Simulation summary

PET-OMat-S (machine-learned potential) run on rhombohedral TiBiFe2O6 (titanium bismuth iron oxide) [R3] (remark: not the ground state) finished: G_VRH = 36.63 GPa, E_Hill = 101.0 GPa, elastic tensor component C11 = 238.7 GPa, elastic tensor component C12 = 130.9 GPa, elastic tensor component C13 = 94.73 GPa, elastic tensor component C33 = 166.2 GPa
HSEsol run on trigonal Ca3Zn6As3BiP2 [P31m], under uniaxial strain of -1.6% in the [11-20] direction finished: computed bandgap = 1.03 eV
DFT (PBEsol) run on rhombohedral Ga6AlP3As4 [R3m], (0001) biaxial strain, ε = -1% finished: ε_⊥ (normal to the (0001) plane) = 0.479 %
DFT (PBE) run on orthorhombic MgF2 (magnesium fluoride) [Imma], initial symmetry C2/m finished: ρ_calc = 1.839 g/cm^3, mean nearest-neighbour distance = 1.928 Å, lattice parameter along the a axis = 3.915 Å, lattice parameter b = 6.395 Å, lattice parameter c = 8.989 Å, minimum nearest-neighbour distance for Mg = 1.886 Å; vs experiment: MgF2 (sellaite, P42/mnm): density 3.15 g/cm³ (given as specific gravity)
r2SCAN meta-GGA run on orthorhombic In3Ga2AlSb6 (indium gallium aluminum antimonide) [C222] finished: K_0 = 48 GPa
SevenNet-0 (machine-learned potential) run on 10H-ZnS [P63mc], +2% biaxial strain in the (10-10) plane finished: volume = 20.7 Å³ per atom; vs experiment: unstrained ZnS (10-layer polytype, P63mc): volume 19.76 Å³/atom (diffraction)
HSE06@PBE run on rhombohedral Sb2Se2Te [R-3m], +2% (0001) biaxial strain, out-of-plane dimension fixed finished: computed bandgap = 0.53 eV
DFT (PBE) run on orthorhombic AlSb (aluminum antimonide) [Cmcm], under uniaxial strain of -1.5% in the [010] direction finished: computed bandgap = 0.00 eV; vs experiment: unstrained AlSb (sphalerite, F-43m): band gap 1.6 eV (298 K)
r2SCAN meta-GGA run on h-BN [P63/mmc], under uniaxial strain of +1% in the [11-20] direction (remark: doubtful) finished: orientationally averaged effective hole mass (harmonic average) = 1.003 m0
DFT (PBEsol) run on rhombohedral HfTaC2 (hafnium tantalum carbide) [R-3m], same cell size and shape as TiTaC2 finished: density of states at the Fermi level = 0.258 states/eV per atom, mean Fermi velocity ⟨v_F⟩ = 8.441 10⁵ m/s
r2SCAN meta-GGA run on orthorhombic Ti-W compound TiW [Cmmm] (remark: without LO-TO splitting) finished: top zone-centre optical mode = 238 cm-1
DFT (PBEsol) run on monoclinic PbCd5S2Se4 [Cm], under uniaxial strain of -0.75% in the [010] direction finished: computed bandgap = 0.70 eV
PW91 run on rhombohedral Au-Cu-Sn compound AuCuSn2 [R-3], +2% (0001) biaxial strain, out-of-plane dimension fixed finished: D(E) averaged from about 0.4 eV below to about 0.4 eV above E_F = 0.370 states/eV per atom, strain-induced change in total energy = 7.958 meV atom⁻¹, avg. in-plane stress (+ = tension) = 2.721 GPa
PET-OMat-S (machine-learned potential) run on cubic K2LuCuI6 (potassium lutetium copper iodide) [Fm-3m] finished: volume = 40.1 Å³ per atom
PBE+U run on orthorhombic Na2MnNiF7 (sodium manganese nickel fluoride) [Imma] finished: E_f = -2.77 eV per atom
GFN1-xTB (tight binding) run on ZrSi2N4 [Pm], +1% uniaxial strain along [100] (remark: doubtful: it relaxed to a cell whose proportions differ from the given one's by over 8%) finished: strain-induced change in total energy = -10.65 meV atom⁻¹, uniaxial stress σ (positive in tension) = 1.690 GPa
SevenNet-l3i5 (machine-learned potential) run on hexagonal In2GaAlO6 (indium gallium aluminum oxide) [P-6m2], under uniaxial strain of +0.8% in the [0001] direction finished: volume = 11.7 Å³ per atom
r2SCAN+D4 run on cubic perovskite KMgF3 [Pm-3m] finished: conduction-band effective mass = 0.52 m0
DFT (PBE) run on NbOS [Cmmm], at 6 GPa finished: volume = 15.1 Å³ per atom
r2SCAN meta-GGA run on HfO2 [P42/nmc], at 8 GPa finished: lowest Γ-point phonon frequency excluding acoustic modes (imaginary reported as negative) = 112.1 cm-1, orientationally averaged electronic relative permittivity ε_r,∞ = 4.768, long-wavelength refractive index n_∞ averaged over polarisation directions = 2.183, n_e − n_o = -0.090; vs experiment: HfO2 (phase not stated) at ambient pressure: electronic permittivity 4 (from refractive index squared), refractive index 1.95 (infrared)
r2SCAN meta-GGA run on tetragonal Li2Fe2PAs [P4mm], +3% (110) biaxial strain, out-of-plane dimension fixed finished: D(E) averaged from about 0.2 eV below to about 0.2 eV above E_F = 0.506 states/eV per atom
PET-OMat-S (machine-learned potential) run on SnSi3 [P-4m2], +1.5% biaxial strain in the (001) plane finished: strain-induced change in total energy = 4.104 meV atom⁻¹, avg. in-plane stress (+ = tension) = 1.809 GPa
DFT (PBE) run on tetragonal Zr2CrB2 (zirconium chromium boride) [P4/mbm], ferromagnetically ordered finished: E_f = -0.50 eV per atom
DFT (PBE) run on PtPdGe2 [Pmc21], +1% uniaxial strain along [001] finished: computed bandgap = 0.00 eV